Calculations on a freestanding sheet of InSe (space group R3m) (layer count 3) with PBE+D3 yield an electron affinity χ of 4.66 eV. Experimentally, InSe (layered, R3m) has an electron affinity of 4.45 eV (few layers). Calculations on a (11-20)-oriented surface of wurtzite SnC (10.7-Å-thick slab passivated with hydrogen) with HSE06@PBE yield an electron affinity χ of 2.23 eV.